DFT results

We ran vdW-DF-C09 on CrS$_4$Se$_2$V$_2$ (space group P3m1, trigonal) ((0001) biaxial strain, ε = +2.25%) and found that its magnetization M is 0.16 μ_B/atom.

When Co$_2$Pt (space group Fd-3m, cubic) is calculated with DFT (PBEsol), the magnetization M is 1.30 μ_B/atom.

We ran DFT (PBEsol) on Ag$_2$Co$_2$CuNi (space group C2/m, monoclinic) and found that its magnetization M is 0.63 μ_B/atom.

We ran DFT-LDA on Co$_3$Cu$_5$ (space group P4/mmm, tetragonal) and found that its magnetization M is 0.58 μ_B/atom.

We ran r2SCAN+rVV10 on CrCu$_3$ (space group I4/mmm, tetragonal) and found that its magnetization M is 0.00 μ_B/atom.

When CrMnO$_8$Sb$_2$ (space group Cmmm, orthorhombic) (+1.5% [010]/[100] shear strain) is calculated with hybrid DFT (HSE06), the magnetization M is 0.58 μ_B/atom.

We ran hybrid DFT (HSE06) on Bi$_2$MnO$_9$Pb$_3$ (space group P-3m1, trigonal) and found that its magnetization M is 0.22 μ_B/atom.

We ran optB88-vdW on Bi$_2$Mn$_6$P (space group P-62m, hexagonal) (antiferromagnetic order between adjacent (0001) planes) and found that its magnetization M is 0.36 μ_B/atom.

We ran mBEEF on AlCo$_4$Ti$_5$ (space group P4/mmm, tetragonal) ((110) biaxial strain, ε = -3%) (remark: doubtful) and found that its magnetization M is 0.45 μ_B/atom.

We ran DFT (PBEsol) on Mg$_3$MnO$_4$ (space group Pmmm, orthorhombic) (+1.6% (010) biaxial strain, out-of-plane dimension fixed) and found that its magnetization M is 0.00 μ_B/atom.

We ran DFT-LDA on Mn$_2$Ni$_2$PdPt (space group P4/mmm, tetragonal) (at a pressure of 2 GPa) and found that its magnetization M is 1.27 μ_B/atom.

When Hf3Cr2In3 (space group Immm) (spins alternating (010) planes) is calculated with DFT (PBEsol), the magnetization M is 0.00 μ_B/atom.

We ran DFT-LDA on Au$_3$Mn$_2$Pd$_3$ (space group Pmmm, orthorhombic) and found that its magnetization M is 1.14 μ_B/atom.

When BaC$_2$CoO$_6$ (space group R-3m, rhombohedral) (antiferromagnetic order between adjacent (10-10) planes) is calculated with HSE12s, the magnetization M is 0.00 μ_B/atom.

We ran DFT (PBEsol) on Cr$_5$Si (space group Cmmm, orthorhombic) (at a pressure of 5 GPa) (remark: doubtful) and found that its magnetization M is 0.28 μ_B/atom.

When B$_4$FeNi$_7$ (space group Cmm2, orthorhombic) is calculated with PBEsol+SOC, the magnetization M is 0.17 μ_B/atom.

When Li4MnVAs3O12 (space group P1) is calculated with hybrid DFT (HSE06), the magnetization M is 0.33 μ_B/atom.

We ran HISS on As$_4$Fe$_2$MoW (space group Pm, monoclinic) and found that its magnetization M is 0.67 μ_B/atom.

When Ta2TiWCo8 (space group P-4m2) (at 6 GPa) is calculated with DFT-LDA, the magnetization M is 0.02 μ_B/atom.

When P3-NaS$_2$V (+1% uniaxial strain parallel to [11-20]) is calculated with DFT (r2SCAN) (remark: not the ground state), the magnetization M is 0.50 μ_B/atom.

When MnPt$_3$ (space group P4/mmm, tetragonal) ((001) biaxial strain, ε = +2.4%) is calculated with optB88-vdW+SOC, the magnetization M is 0.00 μ_B/atom. Experimentally, MnPt3 (Pm-3m) has a net moment of 1.01 μB/atom (give or take 0.08, on a bulk sample).

When MnNi$_2$PtW$_2$ (space group P4mm, tetragonal) ((100) biaxial strain, ε = -1.6%) is calculated with hybrid DFT (HSE06), the magnetization M is 0.00 μ_B/atom.

When MnSe (space group P6$_3$/mmc, hexagonal) is calculated with DFT-LDA (remark: not the ground state), the magnetization M is 1.49 μ_B/atom.

We ran DFT (PBEsol) on PuIn2 (space group Cmmm) (remark: not the ground state) and found that its magnetization M is 0.00 μ_B/atom.

When AgCo$_4$ (space group I4/m, tetragonal) is calculated with DFT (PBEsol), the magnetization M is 1.31 μ_B/atom.

We ran DFT (r2SCAN) on Au$_3$C$_6$CoKN$_6$ (space group P312, trigonal) (remark: doubtful: the run may have ended in a false, metastable or unconverged electronic or spin state) and found that its magnetization M is 0.06 μ_B/atom.

When CoMoTa (space group I4mm, tetragonal) is calculated with PBEsol+SOC, the magnetization M is 0.44 μ_B/atom.

When CuMn$_2$O$_4$ (space group Fd-3m, cubic) (moments aligned ↑↑↓↓) is calculated with WC, the magnetization M is 0.00 μ_B/atom.

We ran AM05 on FeNi$_2$PdPt$_4$ (space group Pm, monoclinic) and found that its magnetization M is 0.75 μ_B/atom.

We ran mBEEF on Co$_6$IrPtSi$_4$ (space group Pm, monoclinic) ((001) biaxial strain, ε = +1%) and found that its magnetization M is 0.36 μ_B/atom.

When MnO$_8$V$_3$Zn$_2$ (space group R-3m, rhombohedral) is calculated with hybrid DFT (HSE06), the magnetization M is 0.71 μ_B/atom.

When GaMnPd$_2$ (space group Fm-3m, cubic) is calculated with PBEsol+SOC, the magnetization M is 1.01 μ_B/atom.